At the DFT (PBEsol) level, Pt3Ir2RhOsNi2Co (space group P4mm) shows a bulk modulus B of 295 GPa.

According to r2SCAN meta-GGA, AlGe2 (aluminum germanide) (space group I41/amd) has a magnetic moment of 0.0 Bohr magnetons per atom.

At the r2SCAN meta-GGA level, Sc3Ni8Pt intermetallic (space group R3m) (remark: the magnetic order is undecided) shows a magnetic moment of 0.1 Bohr magnetons per atom.

At the r²SCAN+rVV10 level, Sr2SbS2 (space group P4/nmm) shows an E_form of -1.8 eV atom⁻¹.

According to r2SCAN meta-GGA, HfSr2GeO6 (space group Fm-3m) has an E_form of -3.1 eV atom⁻¹.

At the r2SCAN meta-GGA level, CaLa8Ru27Si17C (space group Cm) shows a mass per unit volume of 8.19 g/cm³, a formation energy ΔEcp relative to the most competing phases of 113 meV atom⁻¹, a cohesion energy of 6.01 eV atom⁻¹ and a density of states at the Fermi level of 0.54 per eV per atom.

At the HSEsol level, orthorhombic indium vanadate shows a V/N of 13 A^3/atom. In the lab, it shows a volume of 13.53 Å³/atom (diffraction).

At the r²SCAN+rVV10, against HSE06's band edges level, H at an interstitial site in Sn2TeI2 (space group P21/m) shows a depth of the deepest CTL from the closest band edge of 0.55 eV, a donor ionization energy of 0.94 eV, an acceptor level position above Ev of 0.55 eV and a formation energy of H_i⁺ at the VBM of 1.13 eV.

At the r²SCAN+rVV10, averaged at 300 K level, TlGa2B3O9 (space group P-62c) shows an average hole effective mass of 3.87 m_e.

At the HSE06 hybrid DFT level, ZnGa6SnAs8 (zinc gallium tin arsenide) (space group F-43m) shows a calculated energy gap of 0.7 eV.

According to a learned potential, on slabs that it relaxed and DFT didn't, Pb2IrO4 (space group Pbam) has an area-weighted surface energy of the Wulff shape (MLIP-relaxed slabs, no DFT relaxation) of 0.69 J/m^2, a percentage area of the dominant form in the equilibrium habit, from slabs optimised with a machine-learned interatomic potential and not DFT of 58 %, a flatness of the equilibrium crystal shape from slabs relaxed with a machine-learning potential rather than DFT of 1.11, a Wulff shape elongation (MLIP-relaxed slabs, no DFT relaxation) of 2.04 and a Wulff shape sphericity (MLIP-relaxed slabs, no DFT relaxation) of 0.86.

At the r²SCAN+rVV10 level, a (001)-oriented surface of RuRhGaCsO6 (space group C2221) shows a VBM depth below vacuum of 2.9 eV.

At the r²SCAN+rVV10 level, ThCo intermetallic (space group P63/mmc) shows a mass per unit volume of 11.54 g/cm³, a formation energy ΔEcp relative to the most competing phases of 38 meV atom⁻¹, a cohesion energy of 5.80 eV atom⁻¹ and a density of states at the Fermi level of 0.56 per eV per atom.

At the r2SCAN meta-GGA level, ZrLuBa2HO5 (space group Pmc21) shows a V/N of 15 A^3/atom.

According to r²SCAN+rVV10, a (210)-oriented surface of KMoO3 (potassium molybdenum oxide) (space group Pm-3m) has an electron work function of 3.3 eV.

According to r2SCAN meta-GGA, InCd3MgNaO6 (space group C2) has a magnetic moment of 0.0 Bohr magnetons per atom.

At the DD-r²SCANH with spin-orbit coupling level, mercury titanate (space group P21/c) shows an offset of the lowest direct gap above the band gap computed with DD-r²SCANH of 0.03 eV.

According to r²SCAN+rVV10, a (010)-oriented surface of PdIn2I8 (palladium indium iodide) (space group C2/m) has a γ_surf of 0.1 J/m^2.

According to DFT (PBEsol), Mg3V2O8 (space group Cmce) has a G of 65 GPa and a Young's modulus of elasticity of 163 GPa.

At the PBE0 level, K2DyReO6 (potassium dysprosium rhenium oxide) (space group Fm-3m) (remark: 4f moments left out) shows a magnetic moment of 0.0 Bohr magnetons per atom.

At the r2SCAN meta-GGA level, NaHf2SnB3 (sodium hafnium tin boride) (space group P-3m1) shows a calculated energy gap of 0.0 eV.

According to r²SCAN+rVV10, Cs8ThPt6 intermetallic (space group R-3) has a G of 8 GPa and a Young's modulus of elasticity of 21 GPa.

At the r²SCAN+rVV10 level, a (310)-oriented surface of LiRh4In5 intermetallic (space group P4/m) shows a γ_surf of 1.3 J/m^2.

According to r2SCAN meta-GGA, Sn2MgCa2Li2Te6 (space group R3m) has a mass per unit volume of 4.64 g/cm³, a formation energy ΔEcp relative to the most competing phases of 36 meV atom⁻¹ and a cohesion energy of 3.32 eV atom⁻¹.